KNdTe2 (R-3m): calculated and measured properties

Volume
- calculated, r²SCAN+rVV10: 36.9 Å³/atom
- calculated, r²SCAN: 37.76 Å³/atom
- calculated, GGA-PBEsol: 36.15 Å³/atom
- calculated, PET-OMat-S (machine-learned potential): 38.27 Å³/atom
- calculated, HSE06: 37.84 Å³/atom
- calculated, MACE-MPA-0 (machine-learned potential): 38.52 Å³/atom
- calculated, GGA-PBE: 38.19 Å³/atom
- calculated, SevenNet-l3i5 (machine-learned potential): 38.21 Å³/atom
- measured: 36.97 Å³/atom (diffraction)

Lattice constant c
- calculated, GGA-PBEsol: 24.13 Å
- measured: 24.439 Å (diffraction)

Lattice constant a
- calculated, GGA-PBEsol: 4.545 Å
- measured: 4.578 Å (single crystal, single-crystal X-ray diffraction)